{"formula": "Zn13Co", "sg": "C2/m", "xc": "DFT (LDA)", "electronic DOS in a window of about ±0.4 eV centered on the Fermi energy [states/eV per atom]": 0.196}
{"formula": "C24H12Cl4N4O2S8", "sg": "P-1", "case": "at 2 GPa", "xc": "rVV10", "electronic DOS in a window of about ±0.4 eV centered on the Fermi energy [states/eV per atom]": 0.074}
{"formula": "Ru6Nb2Ta3Cu", "sg": "P4mm", "xc": "hybrid DFT (HSE06)", "electronic DOS in a window of about ±0.4 eV centered on the Fermi energy [states/eV per atom]": 0.320}
{"formula": "Ti3Zr3C2N4", "sg": "Pmm2", "case": "+2.4% uniaxial strain along [010]", "xc": "OFR2", "electronic DOS in a window of about ±0.4 eV centered on the Fermi energy [states/eV per atom]": 0.352}
{"formula": "Ni2Ru2Al5Si3", "sg": "Fmm2", "xc": "DFT-PBEsol", "electronic DOS in a window of about ±0.4 eV centered on the Fermi energy [states/eV per atom]": 0.431}
{"formula": "MnBa3Sb2O6", "sg": "P-3m1", "case": "at 9 GPa", "xc": "PBEsol+SOC", "electronic DOS in a window of about ±0.4 eV centered on the Fermi energy [states/eV per atom]": 0.180, "highest spin moment of any atom [μ_B]": 4.021, "magnitude of the largest atomic orbital magnetic moment [μ_B]": 0.003}
{"formula": "ordered V3Te0.5Se0.5", "sg": "P3", "xc": "DFT (r2SCAN)", "electronic DOS in a window of about ±0.4 eV centered on the Fermi energy [states/eV per atom]": 0.599, "total energy with respect to the Pm-3-ordered phase [meV/atom]": -11.68}
{"formula": "lithium iron dioxide (LiFeO2)", "sg": "I4_1/amd", "case": "spins up-down-up-down", "xc": "DFT (LDA)", "electronic DOS in a window of about ±0.4 eV centered on the Fermi energy [states/eV per atom]": 0.841}
{"formula": "MnHf6AsP", "sg": "P-6", "case": "spins alternating (10-11) planes", "xc": "optPBE-vdW", "electronic DOS in a window of about ±0.4 eV centered on the Fermi energy [states/eV per atom]": 0.817}
{"formula": "Au3PtKC6N6", "sg": "P312", "xc": "BEEF-vdW", "remark": "doubtful: a missing or small moment may come from starting with too little spin, or none", "electronic DOS in a window of about ±0.4 eV centered on the Fermi energy [states/eV per atom]": 0.330}
{"formula": "iron diboride (FeB2)", "sg": "P6/mmm", "xc": "vdW-DF-cx+SOC", "electronic DOS in a window of about ±0.4 eV centered on the Fermi energy [states/eV per atom]": 0.666, "highest spin moment of any atom [μ_B]": 0.557, "magnitude of the largest atomic orbital magnetic moment [μ_B]": 0.015}
{"formula": "Ga2Ru4MnMg", "sg": "P4/mmm", "case": "P4/mmm order with 100% unlike pairs", "xc": "OFR2", "electronic DOS in a window of about ±0.4 eV centered on the Fermi energy [states/eV per atom]": 0.817, "near-EF spin polarization [%]": 8.77, "highest spin moment of any atom [μ_B]": 2.523}
{"formula": "Al7Ni2Nb2Ta", "sg": "Cm", "case": "+2% biaxial strain in the (100) plane", "xc": "v2-sregTM", "electronic DOS in a window of about ±0.4 eV centered on the Fermi energy [states/eV per atom]": 0.631}
{"formula": "GeSn11", "sg": "P31m", "case": "+4.5% shear strain between [0001] and [1-100]", "xc": "SCAN", "electronic DOS in a window of about ±0.4 eV centered on the Fermi energy [states/eV per atom]": 0.096}
{"formula": "Si3CGe2", "sg": "P-4m2", "xc": "r²SCAN-L", "electronic DOS in a window of about ±0.4 eV centered on the Fermi energy [states/eV per atom]": 0.076}
{"formula": "Zn2Rh4TiGe", "sg": "P4/mmm", "case": "P4/mmm order with 33% unlike pairs", "xc": "HISS", "electronic DOS in a window of about ±0.4 eV centered on the Fermi energy [states/eV per atom]": 0.192}
{"formula": "MnHf2CrZr2", "sg": "Cmcm", "case": "on the lattice of Zr2CrTi2Mn", "xc": "DFT (r2SCAN)", "electronic DOS in a window of about ±0.4 eV centered on the Fermi energy [states/eV per atom]": 0.936}
{"formula": "Sn2Mn3", "sg": "Pnma", "measured": "ordered moment = 2.3 μB (powder, for Mn, neutron diffraction at low temperature)", "xc": "HSE12", "electronic DOS in a window of about ±0.4 eV centered on the Fermi energy [states/eV per atom]": 0.277, "near-EF spin polarization [%]": -0.72, "highest spin moment of any atom [μ_B]": 4.450}
{"formula": "Al3RuHf2", "sg": "P6_3/mmc", "case": "+2.4% uniaxial strain along [11-20]", "xc": "DFT-PBEsol", "electronic DOS in a window of about ±0.4 eV centered on the Fermi energy [states/eV per atom]": 0.766, "energy difference ΔE with respect to the unstrained lattice [meV/atom]": 5.623, "uniaxial normal stress (compression negative) [GPa]": 4.566}
{"formula": "Zr3HfSe6Te2", "sg": "P3m1", "case": "at 4.5 GPa", "xc": "TASK", "electronic DOS in a window of about ±0.4 eV centered on the Fermi energy [states/eV per atom]": 0.144}
{"formula": "ZrSeTe", "sg": "P1", "xc": "r²SCAN+D3(BJ)", "electronic DOS in a window of about ±0.4 eV centered on the Fermi energy [states/eV per atom]": 0.156, "total energy with respect to the P21/m-ordered phase [meV/atom]": -0.733}
{"formula": "Ge7Si2C3", "sg": "Cm", "xc": "DFT (r2SCAN)", "electronic DOS in a window of about ±0.4 eV centered on the Fermi energy [states/eV per atom]": 0.049}
{"formula": "ordered Sn0.375Si0.625C", "sg": "P3m1", "case": "at 0.5 GPa", "xc": "hybrid DFT (HSE06)", "electronic DOS in a window of about ±0.4 eV centered on the Fermi energy [states/eV per atom]": 0.134}
{"formula": "Zn4Pt4RhIr3Sc4", "sg": "P-43m", "xc": "vdW-DF-cx", "electronic DOS in a window of about ±0.4 eV centered on the Fermi energy [states/eV per atom]": 0.386}